Simulation summary

Cu₂Sc in #191, at 3 GPa / vdW-DF-cx / volume per atom: 14.6 A^3/atom
ordered Ga₀.₇₅Al₀.₂₅P₀.₅As₀.₅ in #25, +2% uniaxial strain along [001] / HSE06@PBE / calculated smallest direct gap: 1.773 eV
GaLiAsCl in #24, +1% biaxial strain in the (010) plane / HSE06@PBE / calculated band gap: 1.91 eV
ordered Hf₀.₅Ti₀.₅S₃, isolated sheet, -2% biaxial strain in its plane / PBEsol / ΔE vs. the undeformed cell: 8.576 meV/atom / average in-plane stress σ2D (+ tensile, − compressive): -3.019 N/m
ordered In₀.₇₅Ga₀.₂₅Se₀.₅S₀.₅ in #156, -4.5% biaxial strain in the (0001) plane / PBE+D3(BJ) / strain perpendicular to the (0001) plane: 2.546 %
Pb₃Y in #221, at 10 GPa / r2SCAN+SOC / average DOS within approximately ±0.2 eV of the Fermi level: 0.517 states/eV per atom / average Fermi velocity: 6.129 10⁵ m/s
Ru₂WTa in #47, at 20 GPa / r2SCAN / average DOS within approximately ±0.2 eV of the Fermi level: 0.958 states/eV per atom / average Fermi velocity: 4.712 10⁵ m/s
Ta3Se8 in R-3 / PW91 / average DOS within approximately ±0.4 eV of the Fermi level: 0.468 states/eV per atom
ordered In₀.₂₅Sc₀.₅Al₀.₂₅N in #115, -1.5% uniaxial strain along [100] / MACE-MPA-0 (machine-learned potential) / ΔE vs. the undeformed cell: 1.437 meV/atom / σ (uniaxial, tension positive): -2.245 GPa
ordered HgS₀.₂₅Se₀.₅Te₀.₂₅ in #8 / PBEsol / density: 8.104 g/cm3 / ⟨dNN⟩: 2.514 angstrom / lattice parameter a: 16.02 angstrom / lattice parameter b: 4.249 angstrom / length of lattice vector c: 7.580 angstrom / angle β between the conventional lattice vectors a and c: 117.2 °
Ga3Al3N3As2P in P31m, -1.2% biaxial strain in the (0001) plane / WC / average DOS within approximately ±0.4 eV of the Fermi level: 0.127 states/eV per atom
spinel Fe₂MnO₄ / MACE-MPA-0 (machine-learned potential) / volume per atom: 11.8 A^3/atom [experimental value: volume = 10.96 Å³/atom (diffraction)]